Crystal  Space group  System  Functional  Remark  Result  experiment
ordered Ta0.5Nb0.5Ag  P4/mmm  -  PET-OMAD-S (machine-learned potential)  -  elastic modulus C11 236.4 GPa; elastic modulus C12 114.8 GPa; elastic modulus C13 120.4 GPa; elastic modulus C33 227.1 GPa; elastic modulus C44 84.66 GPa  -
ZnCa2As2  I4/mmm  -  PET-OMat-S (machine-learned potential)  doubtful: the cell is unstable against strain in DFT  elastic modulus C11 65.43 GPa; elastic modulus C12 30.71 GPa; elastic modulus C13 10.16 GPa; elastic modulus C33 90.17 GPa; elastic modulus C44 0.17 GPa  -
ZnPbSe2  P-4m2  -  LDA  doubtful: the cell is unstable against strain in DFT  elastic modulus C11 64.18 GPa; elastic modulus C12 31.09 GPa; elastic modulus C13 48.03 GPa; elastic modulus C33 82.35 GPa; elastic modulus C44 -44.75 GPa  -
AuCu3  Fm-3m  -  PBEsol  doubtful: the cell is unstable against strain in DFT  elastic modulus C11 154.8 GPa; elastic modulus C12 174.0 GPa; elastic modulus C44 80.53 GPa  -
ordered Sc0.5Ga0.5N  R-3m  in the ScInN2 lattice  PBEsol  -  elastic modulus C11 258.7 GPa; elastic modulus C12 64.05 GPa; elastic modulus C13 10.06 GPa; elastic modulus C33 294.6 GPa; elastic modulus C44 21.55 GPa  -
fcc Au  -  -  LDA  -  elastic modulus C11 208.7 GPa; elastic modulus C12 182.6 GPa; elastic modulus C44 53.17 GPa; Poisson's ratio (Hill) 0.424; longitudinal acoustic velocity (polycrystalline average) 3.455 km/s; shear sound speed (polycrystalline) 1.252 km/s  C11 = 190 GPa (fcc, 298 K), C12 = 163 GPa (fcc, 298 K), C44 = 42 GPa (fcc, 298 K), Poisson's ratio = 0.42 (hard drawn), longitudinal speed of sound = 3.24 km/s (polycrystal, 295 K), transverse speed of sound = 1200 m/s (293 K, hard drawn)
CuGaS2  P3m1  -  PET-OMAD-S (machine-learned potential)  doubtful: the cell is unstable against strain in DFT  elastic modulus C11 53.87 GPa; elastic modulus C12 132.2 GPa; elastic modulus C13 64.33 GPa; elastic modulus C33 174.3 GPa; elastic modulus C44 -8.52 GPa  -
cubic Ag2O  -  under an applied pressure of 3 GPa  PBEsol  -  elastic modulus C11 102.4 GPa; elastic modulus C12 103.9 GPa; elastic modulus C44 -5.39 GPa  -